Q: What does PBEsol give for TaW4Mo in Cmm2 (remark: without LO-TO splitting)?
A: The highest phonon wavenumber at q = 0 (without LO–TO splitting) is 234 cm^-1.

Task: estimate the PBEsol result for MgS in P42/mnm (remark: without LO-TO splitting).
Answer: highest phonon wavenumber at q = 0 (without LO–TO splitting) 365 cm^-1
Measurements on MgS (Fm-3m) find a highest zone-centre phonon of 240 cm⁻¹ (infrared spectroscopy).

Task: estimate the PBEsol result for TiNi5 in Cmmm (-2% uniaxial strain along [001]) (remark: without LO-TO splitting).
Answer: highest phonon wavenumber at q = 0 (without LO–TO splitting) 288 cm^-1

Q: What does r²SCAN+D3(BJ) give for tetragonal BiSbO4 in I4_1/a, No. 88 (remark: without LO-TO splitting)?
A: The highest phonon wavenumber at q = 0 (without LO–TO splitting) is 720 cm^-1.
In experiments on BiSbO4 (C2/c), the highest zone-centre phonon is 783 cm⁻¹ (powder, Raman).

Task: estimate the PBEsol result for orthorhombic SrPdPt2O6 in Cmmm, No. 65 (under biaxial strain of +4.5% in the (100) plane) (remark: without LO-TO splitting).
Answer: highest phonon wavenumber at q = 0 (without LO–TO splitting) 656 cm^-1

Task: estimate the MACE-MPA-0 (machine-learned potential) result for tetragonal Co2Pt8ZnCd in I4/mmm, No. 139 (remark: without LO-TO splitting).
Answer: highest phonon wavenumber at q = 0 (without LO–TO splitting) 207 cm^-1

Task: estimate the PBEsol result for tetragonal RuNiRh in I4mm, No. 107 (remark: without LO-TO splitting).
Answer: highest phonon wavenumber at q = 0 (without LO–TO splitting) 261 cm^-1

Task: estimate the PBEsol result for orthorhombic Ga2Al2PAs3 in Fmm2, No. 42 (+1.5% equibiaxial strain in (001), other strain components zero) (remark: without LO-TO splitting).
Answer: highest phonon wavenumber at q = 0 (without LO–TO splitting) 395 cm^-1

Task: estimate the HSE06 result for tetragonal HfZrCu2 in P4mm, No. 99 (remark: without LO-TO splitting).
Answer: highest phonon wavenumber at q = 0 (without LO–TO splitting) 206 cm^-1

Task: estimate the PET-OMAD-S (machine-learned potential) result for tetragonal Pb2CaBiBr2Cl in P4/mmm, No. 123 (remark: without LO-TO splitting).
Answer: highest phonon wavenumber at q = 0 (without LO–TO splitting) 197 cm^-1

Task: estimate the PBEsol result for tetragonal SnSi7 in I-42m, No. 121 (external pressure of 4 GPa) (remark: without LO-TO splitting).
Answer: highest phonon wavenumber at q = 0 (without LO–TO splitting) 527 cm^-1

Q: What does SevenNet-0 (machine-learned potential) give for monoclinic Ba2N2H in C2/c, No. 15 (under biaxial strain of -2% in the (001) plane) (remark: without LO-TO splitting)?
A: The highest phonon wavenumber at q = 0 (without LO–TO splitting) is 1326 cm^-1.

Q: What does WC give for Cu2In in Fd-3m (remark: without LO-TO splitting)?
A: The highest phonon wavenumber at q = 0 (without LO–TO splitting) is 319 cm^-1.

Task: estimate the PBEsol result for rutile SnO2 (external pressure of 15 GPa) (remark: without LO-TO splitting).
Answer: highest phonon wavenumber at q = 0 (without LO–TO splitting) 818 cm^-1
In the lab, SnO2 (rutile, P42/mnm) at ambient pressure shows a highest zone-centre phonon of 779.2 cm⁻¹ (powder, Raman).

Task: estimate the rVV10 result for La2SeF2Cl2 in R-3m (+2.4% uniaxial strain along [1-100], other dimensions held) (remark: without LO-TO splitting).
Answer: highest phonon wavenumber at q = 0 (without LO–TO splitting) 298 cm^-1

Q: What does LDA give for trigonal CsYBiH in P3m1, No. 156 (remark: without LO-TO splitting)?
A: The highest phonon wavenumber at q = 0 (without LO–TO splitting) is 1254 cm^-1.

Q: What does r2SCAN give for TaPd in P4/nmm (-1.5% biaxial strain in the (001) plane) (remark: without LO-TO splitting)?
A: The highest phonon wavenumber at q = 0 (without LO–TO splitting) is 204 cm^-1.

Q: What does MACE-MPA-0 (machine-learned potential) give for ScInN2 in C2/m (remark: without LO-TO splitting)?
A: The highest phonon wavenumber at q = 0 (without LO–TO splitting) is 541 cm^-1.

Task: estimate the LDA result for Sc4AsSe3 in Cmmm (remark: without LO-TO splitting).
Answer: highest phonon wavenumber at q = 0 (without LO–TO splitting) 275 cm^-1

Task: estimate the PBEsol result for trigonal ZnNiSb2 in P-3m1, No. 164 (remark: without LO-TO splitting).
Answer: highest phonon wavenumber at q = 0 (without LO–TO splitting) 224 cm^-1

Task: estimate the r²SCAN+D3(BJ) result for monoclinic InGa5Se5S in Cm, No. 8 (remark: without LO-TO splitting).
Answer: highest phonon wavenumber at q = 0 (without LO–TO splitting) 331 cm^-1

Q: What does rVV10 give for 1T-TiSe2 in P-3m1 (+2.4% uniaxial strain along [1-100], other dimensions held) (remark: without LO-TO splitting)?
A: The highest phonon wavenumber at q = 0 (without LO–TO splitting) is 272 cm^-1.

Q: What does PET-MAD-S 1.6 (machine-learned potential) give for monoclinic Pb4P2IBr in P2/m, No. 10 (remark: without LO-TO splitting)?
A: The highest phonon wavenumber at q = 0 (without LO–TO splitting) is 223 cm^-1.

Q: What does r2SCAN give for Li2HgCl3I in P1 (remark: without LO-TO splitting)?
A: The highest phonon wavenumber at q = 0 (without LO–TO splitting) is 367 cm^-1.